Simulation summary

| crystal | symmetry | theory | result | experiment |
|---|---|---|---|---|
| La3Zn2Ga | P4/mmm | HSE06 | density of states within about 0.4 eV of the Fermi energy 0.764 states/eV per atom | - |
| MnRu2Sb | #225 | HSE06 | density of states within about 0.4 eV of the Fermi energy 0.372 states/eV per atom; electron spin polarization in an energy window around E_F 64.91 %; maximum local spin moment 4.128 μ_B | ordered moment 4.4 μB (for Mn, neutron diffraction) |